DFT results

We ran r²SCAN+U on Sr3LaTi4O12 (Amm2) and found that its volume per atom is 12.0 Å3/atom.
When LaIrI (P-3m1) is calculated with r²SCAN+rVV10, the volume per atom is 31.8 Å3/atom.
We ran r²SCAN+rVV10 on Au2P2S6 (C2/m) and found that its volume per atom is 21.7 Å3/atom.
When EuGaTeO6 (P312) is calculated with DFT-r2SCAN, the volume per atom is 12.7 Å3/atom.
When TbRuGa3 (Pm-3m) is calculated with DFT-r2SCAN, the volume per atom is 17.4 Å3/atom.
We ran DFT-r2SCAN on CsLiOsH6 (Cm) and found that its volume per atom is 12.6 Å3/atom.
We ran r²SCAN+rVV10 on C6H16In2N2Se5 (C2/c) and found that its volume per atom is 12.8 Å3/atom. In the lab, it shows a volume of 13.12 Å³/atom (293 K, diffraction).
When CaLa3Co8P8 (P4/mmm) is calculated with DFT-r2SCAN, the volume per atom is 15.5 Å3/atom.
When Pd4AuIn3 (P4/mmm) is calculated with DFT-r2SCAN, the volume per atom is 17.0 Å3/atom.
We ran DFT-r2SCAN on Nb2PtCu (P4/mmm) and found that its volume per atom is 15.6 Å3/atom.
We ran r²SCAN+U on NaV3O6 (P-1) and found that its volume per atom is 11.0 Å3/atom.
We ran r²SCAN+rVV10 on Na3Cr2TiTe6 (C2/m) and found that its volume per atom is 26.3 Å3/atom.
When MgPdCu4 (F-43m) is calculated with DFT-r2SCAN, the volume per atom is 13.2 Å3/atom.
When Zr4RhCu3 (R-3m) is calculated with DFT-r2SCAN, the volume per atom is 17.4 Å3/atom.
We ran DFT-r2SCAN on YV2Fe5Co5 (Imm2) and found that its volume per atom is 12.9 Å3/atom.
We ran DFT-r2SCAN on Au2InSb (P-6m2) and found that its volume per atom is 22.9 Å3/atom.